DFT results

alpha-Ga$_2$O$_3$, +0.5% equibiaxial strain in (0001) by DFT (PBE) → out-of-plane strain ε$_⊥$ for the (0001) orientation -0.352 %
YAl$_2$GaN$_4$ (Cmmm), +4.5% equibiaxial strain in (010) by PET-OMAD-S (machine-learned potential) → V/N 10.7 A^3/atom
DyFe6Sn6 intermetallic (Cmcm) by DFT (PBE) (remark: 4f levels left out) → calculated E$_g$ sampled on the k-grid (possibly larger than the full-zone gap, set to 0 when less than 0.1 eV) 0.00 eV
WMoTe4 (P-3m1), -0.75% biaxial strain in the (0001) plane by rev-vdW-DF2 → out-of-plane strain ε$_⊥$ for the (0001) orientation 0.373 %
La$_4$FeCo$_3$Si$_4$ (I$\bar{4}$2m) by SevenNet-l3i5 (machine-learned potential) → K$_0$ 44 GPa
PbZnSeTe (R3m) by HSE06+D3(BJ) → calculated smallest valence-to-conduction band gap at the same k-point 1.589 eV
MnP-type NiSi (Pnma) by LAK (remark: doubtful: it includes the strain energy of another functional's geometry) → E$_{form}$ -0.31 eV/atom [expt.: formation enthalpy = -89.6 kJ/mol (298 K)]
LiNa2CuTe2 (P-6m2) by DFT (LDA) (remark: doubtful: it includes the strain energy of another functional's geometry) → E$_{form}$ -0.67 eV/atom
NbBr$_4$ (C2/m), (100)-plane biaxial strain: +4.5%, cell clamped out of plane by r2SCAN+D3(BJ) → strain energy 16.83 meV/atom, mean in-plane stress (negative in compression) 1.941 GPa
ordered W$_{0.5}$Mo$_{0.5}$O$_3$ (P4mm) by MACE-MPA-0 (machine-learned potential) (remark: without LO-TO splitting) → highest Γ-point phonon frequency 964 cm^-1
Mn$_2$AsCl (P4mm) by DFT (LDA) → net magnetization 0.00 μ_B/atom
AuGaNBr (R3m) by rSCAN (remark: doubtful: it includes the strain energy of another functional's geometry) → E$_{form}$ 0.13 eV/atom
Sr2NiWO6 (I4/m) by BLYP → maximum site-projected spin moment 1.555 Bohr magnetons [expt.: ordered moment = 1.9 μB (for Ni, give or take 0.2, at 1.5 K, by neutron diffraction, on a powder)]
CoAgSi$_2$ (Pmc2$_1$) by DFT (PBEsol) → longest Co–neighbour distance in the first coordination sphere 2.394 Å
Sn3Se5S, sheet by DFT (LDA) → harmonic average of the effective mass of holes over crystal directions 0.385 m0
PbAl$_2$TiO$_6$ (P4/mmm) by TPSS → harmonic average of the effective mass of holes over crystal directions 0.384 m0
YGaN$_2$ (P4/mmm) by DFT (PBE) → V/N 12.9 A^3/atom
pyrochlore Er$_2$V$_2$O$_7$ by PBE+U → a-axis lattice constant 10.06 Å [expt.: a = 9.992 Å (X-ray diffraction)]
Ag$_4$HfSe$_2$S$_2$ (P$\bar{4}$2$_1$m) by SevenNet-0 (machine-learned potential) → V/N 25.6 A^3/atom
In$_2$Al$_2$N$_3$P (Pmm2), uniaxial strain ∥ [100]: +3% by DFT (LDA) → longest N–neighbour distance in the first coordination sphere 2.169 Å, mean ε$_{trans}$ -1.044 %
AgAl$_3$ (C2/m), (001)-plane biaxial strain: +1.6%, cell clamped out of plane by DFT (PBEsol) → calculated energy gap 0.00 eV
CoNi$_3$Ge$_2$Si$_2$ (Pm) by PET-OMat-S (machine-learned potential) → VRH shear modulus G 65.12 GPa, Hill-averaged Young's modulus 171.6 GPa, Voigt-Reuss-Hill Poisson ratio ν$_{VRH}$ 0.318, polycrystalline longitudinal sound velocity 5.858 km/s, shear sound speed (polycrystalline) 3.028 km/s, Debye temperature from elastic constants 432.0 K
ordered CsPbBr$_{1.5}$I$_{1.5}$ (Pmmm), under 2 GPa pressure by DFT (r2SCAN) → harmonic average of the effective mass of holes over crystal directions 0.116 m0
wurtzite ZnTe (P6$_3$mc), +1.5% equibiaxial strain in (0001) by DFT (LDA) → calculated smallest valence-to-conduction band gap at the same k-point 1.053 eV [expt.: ZnTe (P63mc): band gap = 2.3 eV (nanostructure, micro-photoluminescence of single nanowires at room temperature)]